DFT results

formula	space group	system	experiment	functional	result
GaNi$_2$Ge$_3$	#20	-	-	DFT-r2SCAN	mean atomic volume 14.5 Å³/atom
(001)-oriented GaCoFe$_4$ surface	#123	-	-	DFT-r2SCAN	surface formation energy 1.79 J m-2
Sr$_3$PN	#221	-	-	r2SCAN+rVV10	mean atomic volume 25.4 Å³/atom
Fe6SiB2	Immm	-	-	DFT-r2SCAN	magnetization M 1.51 μB/atom
(10$\bar{1}$2)-oriented C36 Laves phase Zn$_2$Hf surface	-	-	-	DFT-r2SCAN	surface formation energy 1.85 J m-2
Li6Sn2O7	P-1	(111) surface	-	DFT-r2SCAN	surface formation energy 0.87 J m-2
(100)-oriented trimagnesium dinitride surface	#224	-	-	DFT-r2SCAN	surface formation energy 0.01 J m-2
Zr$_5$S$_2$	#15	-	-	DFT-r2SCAN	shear modulus 46 GPa; Young modulus 124 GPa
Fe$_5$Ti	#164	-	-	DFT-r2SCAN	mean atomic volume 12.2 Å³/atom
(100)-oriented CoMnSi$_2$ surface	#4	-	-	DFT-r2SCAN	surface formation energy 1.86 J m-2
(001)-oriented TaTi$_4$B$_6$ surface	#38	-	-	DFT-r2SCAN	surface formation energy 2.34 J m-2
(111)-oriented TiMnNa$_2$S$_4$ surface	#10	-	-	DFT-r2SCAN	VBM depth below vacuum 4.29 eV
InCu$_4$Mn	#186	-	-	DFT-r2SCAN	shear modulus 47 GPa; Young modulus 126 GPa
Mn2As2O7	C2/m	-	-	r2SCAN+U	D$_{calc}$ 4.41 g/cm3; energy above the lowest-energy combination of other phases -8 meV atom⁻¹
InAsSe$_3$	#36	-	-	rev-vdW-DF2	D$_{calc}$ 5.69 g/cm3; energy above the lowest-energy combination of other phases -6 meV atom⁻¹
InNa$_5$Cl$_8$	#65	-	-	DFT-HSE06	calculated minimum direct band gap 5.27 eV
V$_3$LiO$_6$	#146	-	-	DFT-HSE06	calculated energy band gap 1.19 eV
magnesium scandium sulfide	#227	-	-	r2SCAN+rVV10	shear modulus 29 GPa; Young modulus 76 GPa
CrNaF$_4$	#14	-	-	r2SCAN+U	calculated minimum direct band gap 3.60 eV
GaFe$_3$Si$_2$	#19	-	-	DFT-r2SCAN	D$_{calc}$ 6.98 g/cm3; energy above the lowest-energy combination of other phases 69 meV atom⁻¹; atomisation energy per atom 4.52 eV atom⁻¹; density of states at the Fermi energy 0.47 per eV per atom
Ga$_2$Ce$_5$Ge	#140	-	-	DFT-r2SCAN	D$_{calc}$ 7.05 g/cm3; energy above the lowest-energy combination of other phases 13 meV atom⁻¹; atomisation energy per atom 4.25 eV atom⁻¹; density of states at the Fermi energy 1.22 per eV per atom
(010)-oriented Si$_2$BP surface	#24	-	-	DFT-r2SCAN	surface formation energy 1.58 J m-2
In$_2$Mn$_2$O$_7$	#227	-	bulk modulus = 240 GPa (powder, high-pressure X-ray diffraction)	r2SCAN+U	B$_0$ 219 GPa
Ga$_5$Rh$_6$Ni	#71	-	-	PBEsol+DMFT at 600 K with a fixed double counting, paramagnetic	gap in the paramagnetic DMFT spectral function 0.0 eV; mass renormalisation factor within DMFT 1.79; Sommerfeld coefficient γ per formula unit from DMFT 25.2 mJ/(mol K²); DMFT local moment μ$_{loc}$ (instantaneous) 1.178 μ_B; long-time local moment from DMFT 0.65 μ_B
MoY$_2$O$_6$	#121	-	-	DFT-r2SCAN	magnetization M 0.00 μB/atom
NiYP$_2$	#119	-	-	DFT-r2SCAN	magnetization M 0.00 μB/atom
(11$\bar{1}$)-oriented Ti$_4$CN surface	#14	-	-	DFT-r2SCAN	work function Φ 3.52 eV
Cd2ZnSe3	Imm2	-	-	HSE06+D3	formation energy from the elements -0.73 eV atom⁻¹
InCd$_2$AgS$_4$	#31	-	-	r2SCAN+rVV10	calculated energy band gap 1.22 eV
(131)-oriented MnV$_2$Si$_6$ surface	#21	-	-	DFT-r2SCAN	surface formation energy 1.82 J m-2
BeTa$_4$B$_3$	#25	-	-	DFT-r2SCAN	mean atomic volume 11.6 Å³/atom
defect chalcopyrite cadmium selenogallate	#82	-	smallest direct gap = 2.41 eV (optical absorption)	DFT-HSE06	calculated minimum direct band gap 2.44 eV